Computed values

PW91 gives tetragonal Ga₄Cu₄NiPt [P4mm] a computed bandgap energy of 0.00 eV.

PBEsol predicts that Fe2CoPd [P4/mmm] (-1% biaxial strain in the (001) plane) has an electronic density of states near the Fermi level (within about 0.2 eV) of 0.779 states/eV per atom, a Fermi velocity averaged over the Fermi surface of 3.279 10⁵ m/s, a spin polarization around the Fermi energy of -59.77 %, a largest on-site spin moment of 2.781 μB, an E(ε) − E(0) of 1.942 meV per atom and a mean in-plane normal stress in the tension-positive convention of -2.077 GPa.

HSE06@PBE predicts that monoclinic Ga₄In₄P₅As₃ [Cm] (Cm order with 50% unlike pairs) has a computed lowest direct bandgap of 0.953 eV.

MACE-MPA-0 (machine-learned potential) predicts that orthorhombic NiFe₄ [Fmmm] (+1% biaxial strain in the (001) plane) has an atomic volume of 12.0 Å³/atom.

PBE+D3 predicts that Cu2SbBr [P3m1] has an electronic density of states near the Fermi level (within about 0.4 eV) of 0.412 states/eV per atom.

PBEsol predicts that monoclinic MgSiO₃ (magnesium metasilicate) [Cm] (remark: doubtful) has a hole effective mass mh* harmonically averaged over directions of 1.574 m0.

GFN1-xTB (tight binding) predicts that monoclinic Ti₅CN₄ [C2/m] has an atomic volume of 9.3 Å³/atom.

r2SCAN gives tetragonal ZnMn₆GeC₂ [P4/mmm] an electronic density of states near the Fermi level (within about 0.2 eV) of 0.566 states/eV per atom, a spin polarization around the Fermi energy of -27.05 % and a largest on-site spin moment of 2.472 μB.

PBEsol gives cubic KTaO₃ (potassium tantalum oxide) [Pm3̄m] (-3.6% biaxial strain in the (001) plane) (remark: without LO-TO splitting) a highest-frequency Γ mode without LO–TO splitting of 688 cm⁻¹. Experimentally, unstrained KTaO3 (Pm-3m) has a highest zone-centre phonon of 543 cm⁻¹ (powder, 300 K, infrared reflectivity).

PBEsol predicts that tetragonal NiCoFe₂ [P4/mmm] (+4.5% shear strain between [001] and [100]) has an average nearest-neighbor distance of 2.390 Å, a shortest Ni–neighbor distance in the first coordination shell of 2.377 Å and a d_max from Ni to its first coordination shell of 2.885 Å.

PET-MAD-S 1.6 (machine-learned potential) predicts that 24R-silicon carbide [R3m] (+1.5% uniaxial strain along [0001]) has an atomic volume of 10.5 Å³/atom. When unstrained SiC (24-layer polytype, R3m) is measured, the volume is 10.37 Å³/atom (diffraction).

MACE-MPA-0 (machine-learned potential) predicts that HfNb2C2Si [P3m1] has a ΔEf of -0.60 eV atom⁻¹.